At the HSE06 hybrid DFT level, Hf₃Zr₅N₈ (space group R-3m) shows a theoretical E_g of 0.00 eV. At the r2SCAN meta-GGA level, Sr4Y3F17 (space group P1) shows an average Sr Bader charge of 1.74 e, an average Y Bader charge of 2.41 e and an average F Bader charge of -0.83 e. At the r2SCAN meta-GGA level, pabstite (BaSnSi₃O₉) shows a DOS effective mass m_d* of the conduction band of 0.52 m_0, a CB effective density of states at 300 K of 9.4e+18 cm⁻³, an energy separation to the next conduction band of 1.45 eV, a hole mass of 3.4 m_0, a m*_DOS,h of 7.6 m_0 and a VB effective density of states at 300 K of 5.3e+20 cm⁻³. According to r2SCAN meta-GGA, SrPd₄Bi (space group F-43m) has an electron occupation of the 4d subshell per palladium atom of 9.4, a barycentre of the filled part of the Pd 4d band referenced to the Fermi energy of -2.67 eV, an electron occupation of the 6s subshell per bismuth atom of 1.9, a barycentre of the filled part of the Bi 6s band referenced to the Fermi energy of -11.16 eV, an electron occupation of the 6p subshell per bismuth atom of 3.3 and a barycentre of the filled part of the Bi 6p band referenced to the Fermi energy of -3.42 eV. At the r2SCAN meta-GGA level, Ag₂Cu₂O₃ (space group I4₁/amd) shows a principal EFG component V_zz at the Ag site of -19.2 ×10²¹ V/m², an Ag quadrupolar asymmetry parameter η_Q of 0.08, a principal EFG component V_zz at the Cu site of 2.73 ×10²¹ V/m², a Cu quadrupolar asymmetry parameter η_Q of 0.99, an absolute value of eQV_zz/h at the copper nucleus of 14.5 MHz and a Cu NQR frequency ν_NQR (highest line) of 8.36 MHz. According to r2SCAN meta-GGA, La₂IrPt₃Al₄ (space group P-4m2) has a plasma energy ħω_p of 3.94 eV, a v_F,rms of 4.04 ×10⁵ m/s, a λ × ρ_0 of 14.3 ×10⁻¹⁶ Ω m², a lowest Drude plasma frequency of 2.88 eV, a maximum plasma energy ħω_p of 4.38 eV and a ρλ along the most favorable axis of 11.6 ×10⁻¹⁶ Ω m². According to r2SCAN+rVV10, BaSrCuAl (space group R3m) has an ε″ (interband, 0.5 eV) of 53, an ε″ (interband, 0.75 eV) of 45, an ε″ (interband, 1 eV) of 40, an ε″ (interband, 1.25 eV) of 26, an ε″ (interband, 1.5 eV) of 18 and an ε″ (interband, 2 eV) of 7.4. According to r2SCAN meta-GGA, ScHfAl2 (space group P4/mmm) has a plasma energy ħω_p of 4.49 eV, a v_F,rms of 5.32 ×10⁵ m/s, a λ × ρ_0 of 13.7 ×10⁻¹⁶ Ω m², a lowest Drude plasma frequency of 4.19 eV, a maximum plasma energy ħω_p of 4.64 eV and a ρλ along the most favorable axis of 13.3 ×10⁻¹⁶ Ω m². According to HSE06 hybrid DFT, Ca₂CuO₂Cl₂ (calcium copper oxychloride) (space group I4/mmm) has a largest sphere-integrated Cu moment magnitude of 0.67 Bohr magnetons. In the lab, Ca2CuO2Cl2 (I4/mmm) shows an ordered moment of 0.25 μB (for Cu, neutron diffraction). According to r2SCAN meta-GGA, CaNi₃B₂ (space group P6₄22) has a reflectivity (450 nm) of 44 %, a reflectivity (550 nm) of 54 %, a reflectivity (633 nm) of 55 % and a reflectivity (650 nm) of 54 %. According to r2SCAN meta-GGA, Ag2Au8Zn (space group C2/m) has a density of states at the Fermi energy including spin-orbit interaction of 0.26 per eV per atom. At the r2SCAN+rVV10 level, K₄MnNp₃Te₈ (space group R-3m) shows a plasma energy ħω_p of 1.22 eV, a v_F,rms of 3.90 ×10⁵ m/s, a λ × ρ_0 of 131 ×10⁻¹⁶ Ω m², a lowest Drude plasma frequency of 0.08 eV, a maximum plasma energy ħω_p of 1.49 eV and a ρλ along the most favorable axis of 87.2 ×10⁻¹⁶ Ω m².